Benchmark for PuSi (Pnma)

### Net moment
| source | value | notes |
|---|---|---|
| HISS | 2.888 μB/atom | calculated |
| PBEsol+SOC | 2.576 μB/atom | calculated |
| PBEsol | 2.87 μB/atom | calculated |
| HSE06 | 2.941 μB/atom | calculated |
| LDA | 2.763 μB/atom | calculated |
| r2SCAN | 2.942 μB/atom | calculated |
| GAM | 3.03 μB/atom | calculated |
| r²SCAN-L | 2.855 μB/atom | calculated |
| lab | 0.165 μB | saturation moment per atom, saturation magnetisation |

### Density
| source | value | notes |
|---|---|---|
| r2SCAN | 10.08 g/cm³ | calculated |
| PBEsol | 10.8 g/cm³ | calculated |
| lab | 10.15 g/cm³ | FeB type, X-ray density |
| lab | 10.152 g/cm³ | X-ray |

### Volume
| source | value | notes |
|---|---|---|
| GAM | 21.94 Å³/atom | calculated |
| r2SCAN | 22.41 Å³/atom | calculated |
| PBEsol | 20.92 Å³/atom | calculated |
| SevenNet-0 (machine-learned potential) | 22.36 Å³/atom | calculated |
| MACE-MPA-0 (machine-learned potential) | 21.91 Å³/atom | calculated |
| HSE06 | 22.61 Å³/atom | calculated |
| HISS | 22.81 Å³/atom | calculated |
| PET-OMat-S (machine-learned potential) | 21.61 Å³/atom | calculated |
| lab | 21.85 Å³/atom | diffraction |